{"compound": "Ca3ZnO4", "space_group": "Pm-3m, no. 221", "method": "rigid-ion Morse (force field)", "longitudinal sound speed in the polycrystalline material [km s⁻¹]": 7.361, "polycrystalline shear wave velocity [km s⁻¹]": 4.178, "θD from elastic constants [K]": 591.1}
{"compound": "Li2LaPb", "space_group": "Fm-3m, no. 225", "method": "PET-OMat-S (machine-learned potential)", "longitudinal sound speed in the polycrystalline material [km s⁻¹]": 3.248, "polycrystalline shear wave velocity [km s⁻¹]": 1.935, "θD from elastic constants [K]": 225.3}
{"compound": "InRu", "space_group": "Pm-3m, no. 221", "method": "PET-OMat-S (machine-learned potential)", "longitudinal sound speed in the polycrystalline material [km s⁻¹]": 4.799, "polycrystalline shear wave velocity [km s⁻¹]": 2.516, "θD from elastic constants [K]": 326.3}
{"compound": "Li3In", "space_group": "Fm-3m, no. 225", "method": "PET-OMat-S (machine-learned potential)", "longitudinal sound speed in the polycrystalline material [km s⁻¹]": 3.749, "polycrystalline shear wave velocity [km s⁻¹]": 2.150, "θD from elastic constants [K]": 270.0}
{"compound": "Cd2MoSiO6", "space_group": "Fm-3m, no. 225", "method": "MACE-MPA-0 (machine-learned potential)", "longitudinal sound speed in the polycrystalline material [km s⁻¹]": 6.283, "polycrystalline shear wave velocity [km s⁻¹]": 2.716, "θD from elastic constants [K]": 408.9}
{"compound": "diamond cubic Si", "space_group": "Fd-3m", "method": "SCC-DFTB (tight binding)", "longitudinal sound speed in the polycrystalline material [km s⁻¹]": 8.870, "polycrystalline shear wave velocity [km s⁻¹]": 5.199, "θD from elastic constants [K]": 628.6, "lab value": "longitudinal speed of sound = 9.04 km/s, transverse speed of sound = 5.35 km/s (298 K, isotropic average from elastic moduli), Debye temperature = 645 K (compiled low-temperature limit)"}
{"compound": "antiperovskite Ca3PbO", "system": "at 1 GPa", "method": "RPBE+D3", "remark": "doubtful", "longitudinal sound speed in the polycrystalline material [km s⁻¹]": 4.498, "polycrystalline shear wave velocity [km s⁻¹]": 2.787, "θD from elastic constants [K]": 320.9}
{"compound": "tantalum nitride", "space_group": "P6_3/mmc, no. 194", "method": "r2SCAN", "longitudinal sound speed in the polycrystalline material [km s⁻¹]": 6.470, "polycrystalline shear wave velocity [km s⁻¹]": 3.748, "θD from elastic constants [K]": 561.3}
{"compound": "Mn6FeCu", "space_group": "Pm-3", "method": "PET-OMat-S (machine-learned potential)", "longitudinal sound speed in the polycrystalline material [km s⁻¹]": 5.305, "polycrystalline shear wave velocity [km s⁻¹]": 3.230, "θD from elastic constants [K]": 475.4}
{"compound": "PbSe", "space_group": "Fm-3m", "system": "on the lattice of PbS", "method": "PET-OMAD-S (machine-learned potential)", "longitudinal sound speed in the polycrystalline material [km s⁻¹]": 3.463, "polycrystalline shear wave velocity [km s⁻¹]": 1.655, "θD from elastic constants [K]": 187.7, "lab value": "unstrained PbSe (Fm-3m): longitudinal speed of sound = 3200 m/s (300 K, ultrasonic pulse-echo); unstrained PbSe (NaCl type, Fm-3m): transverse speed of sound = 1760 m/s, or 1.76 km/s; unstrained PbSe (cubic, Fm-3m): Debye temperature = 138 K (single crystal)"}
{"compound": "cubic germanium monosulfide", "space_group": "Fm-3m, no. 225", "method": "LDA", "longitudinal sound speed in the polycrystalline material [km s⁻¹]": 5.739, "polycrystalline shear wave velocity [km s⁻¹]": 3.505, "θD from elastic constants [K]": 436.0}
{"compound": "rock-salt scandium nitride", "method": "PET-MAD-S 1.6 (machine-learned potential)", "longitudinal sound speed in the polycrystalline material [km s⁻¹]": 9.947, "polycrystalline shear wave velocity [km s⁻¹]": 6.266, "θD from elastic constants [K]": 916.9, "lab value": "Debye temperature = 721 K"}
{"compound": "ordered KBr0.75Cl0.25", "space_group": "Im-3m, no. 229", "method": "MACE-MPA-0 (machine-learned potential)", "longitudinal sound speed in the polycrystalline material [km s⁻¹]": 2.760, "polycrystalline shear wave velocity [km s⁻¹]": 1.488, "θD from elastic constants [K]": 156.0}
{"compound": "fcc copper", "method": "PET-MAD-S 1.6 (machine-learned potential)", "longitudinal sound speed in the polycrystalline material [km s⁻¹]": 4.554, "polycrystalline shear wave velocity [km s⁻¹]": 2.192, "θD from elastic constants [K]": 325.5, "lab value": "longitudinal speed of sound = 4800 m/s (298 K, approximate typical value), transverse speed of sound = 2.26 km/s (293 K, isotropic solid), Debye temperature = 315 K (fcc, 298 K)"}
{"compound": "trigonal Se", "space_group": "P3221", "method": "PBEsol", "remark": "doubtful", "longitudinal sound speed in the polycrystalline material [km s⁻¹]": 3.222, "polycrystalline shear wave velocity [km s⁻¹]": 1.919, "lab value": "longitudinal speed of sound = 3350 m/s (293 K); Se (amorphous): transverse speed of sound = 0.96 km/s (290 K)"}
{"compound": "V4FeS8", "space_group": "F-43m", "method": "SevenNet-0 (machine-learned potential)", "longitudinal sound speed in the polycrystalline material [km s⁻¹]": 5.528, "polycrystalline shear wave velocity [km s⁻¹]": 2.948, "θD from elastic constants [K]": 381.3}
{"compound": "Zr3TaC4", "space_group": "Pm-3m, no. 221", "method": "PET-OMat-S (machine-learned potential)", "longitudinal sound speed in the polycrystalline material [km s⁻¹]": 7.490, "polycrystalline shear wave velocity [km s⁻¹]": 4.540, "θD from elastic constants [K]": 643.4}
{"compound": "Co3NiFe4", "space_group": "Im-3m, no. 229", "method": "EAM (force field)", "longitudinal sound speed in the polycrystalline material [km s⁻¹]": 5.519, "polycrystalline shear wave velocity [km s⁻¹]": 2.712, "θD from elastic constants [K]": 402.7}
{"compound": "RuGe", "space_group": "Pm-3m, no. 221", "system": "with the lattice vectors of RuSi", "method": "MACE-MPA-0 (machine-learned potential)", "longitudinal sound speed in the polycrystalline material [km s⁻¹]": 7.032, "polycrystalline shear wave velocity [km s⁻¹]": 3.521, "θD from elastic constants [K]": 505.1}
{"compound": "rock-salt strontium sulfide", "method": "SevenNet-l3i5 (machine-learned potential)", "longitudinal sound speed in the polycrystalline material [km s⁻¹]": 4.818, "polycrystalline shear wave velocity [km s⁻¹]": 2.716, "θD from elastic constants [K]": 296.8}
{"compound": "ThPdSn", "space_group": "F-43m, no. 216", "method": "SevenNet-l3i5 (machine-learned potential)", "longitudinal sound speed in the polycrystalline material [km s⁻¹]": 3.604, "polycrystalline shear wave velocity [km s⁻¹]": 1.645, "θD from elastic constants [K]": 185.8, "lab value": "ThPdSn (P63mc): Debye temperature = 200 K (calorimetric, T^3 term of the relaxation heat capacity below 10 K)"}
{"compound": "ruthenium aluminide", "space_group": "Pm-3m, no. 221", "system": "with the lattice vectors of NiAl", "method": "PET-OMat-S (machine-learned potential)", "longitudinal sound speed in the polycrystalline material [km s⁻¹]": 7.662, "polycrystalline shear wave velocity [km s⁻¹]": 4.030, "θD from elastic constants [K]": 585.8}
{"compound": "HfCrC2", "space_group": "P4/mmm, no. 123", "method": "PBEsol", "remark": "not the ground state", "longitudinal sound speed in the polycrystalline material [km s⁻¹]": 6.824, "polycrystalline shear wave velocity [km s⁻¹]": 4.064, "θD from elastic constants [K]": 611.6}
{"compound": "gallium phosphide", "space_group": "F-43m, no. 216", "system": "with the lattice vectors of InP", "method": "MACE-MPA-0 (machine-learned potential)", "longitudinal sound speed in the polycrystalline material [km s⁻¹]": 4.121, "polycrystalline shear wave velocity [km s⁻¹]": 2.963, "θD from elastic constants [K]": 319.1, "lab value": "unstrained GaP (zincblende, F-43m): Debye temperature = 450 K (0 K)"}